Calculated properties

Formula & Space group & experimental value & Theory & Result \\
\hline
BeP₂ (beryllium diphosphide) & I4₁/amd & - & r2SCAN & volume per atom 15.7 Å^3/atom \\
Rb2Al2Se3S & P1 & - & r2SCAN+rVV10 & net magnetic moment μ 0.00 μ_B/atom \\
SiP₂ (silicon diphosphide) & Pnma & SiP2 (Pa-3): highest zone-centre phonon 485 cm⁻¹ (Raman scattering) & r2SCAN+rVV10, harmonic & lowest optical phonon frequency ω_opt(Γ) in r2SCAN (< 0 if imaginary) 93 cm⁻¹; maximum Γ-point phonon frequency ω_max (r²SCAN, no non-analytic term correction) 505 cm⁻¹; lowest r2SCAN phonon frequency at zone-boundary points q = G/2 (negative if imaginary) 51 cm⁻¹; wavenumber of the largest imaginary mode at the r²SCAN level (written as negative, 0 if absent) 0 cm⁻¹; maximum phonon frequency (r2SCAN) 506 cm⁻¹; ⟨ωph⟩ (r2SCAN) 302 cm⁻¹ \\
Cl₂HfLa₂O₄ & I4/mmm & - & HSE06 & calculated VBM–CBM gap 5.30 eV \\